DFT results

formula, symmetry, case, observed, theory, result
arsenopyrite-type RuSbTe, P2₁/c, -, "density 8.87 g/cm³ (arsenopyrite type, 298 K, X-ray density)", PBEsol, a-axis length 6.600 Å; unit cell dimension b 6.514 Å; cell length c 6.662 Å; ρ 8.923 g/cm³; mean nearest-neighbor separation 2.603 Å; β (conventional cell) 114.4 °
rubidium hexafluoroarsenate (RbAsF₆), R-3, -, "a = 7.497 Å (single crystal, single-crystal X-ray diffraction)", r²SCAN, a-axis length 7.420 Å; cell length c 7.453 Å; ρ 3.847 g/cm³; mean nearest-neighbor separation 1.896 Å; minimum interatomic distance 1.746 Å
wurtzite gallium antimonide, P6₃mc, "Te dopant on a Sb site (TeSb), 25% Te", -, PBE, a-axis length 4.482 Å; cell length c 7.129 Å; average bond length at the dopant site (4 nearest neighbors) 2.750 Å; volumetric strain based on volume per atom 3.342 %
ZrHf3Al2N2, P3m1, "Ga substituting for Al (next to 6 Al and 6 Hf), 12.5% Ga", -, PBEsol, a-axis length 3.179 Å; cell length c 14.18 Å; average bond length at the dopant site (12 nearest neighbors) 3.045 Å; volumetric strain based on volume per atom -0.211 %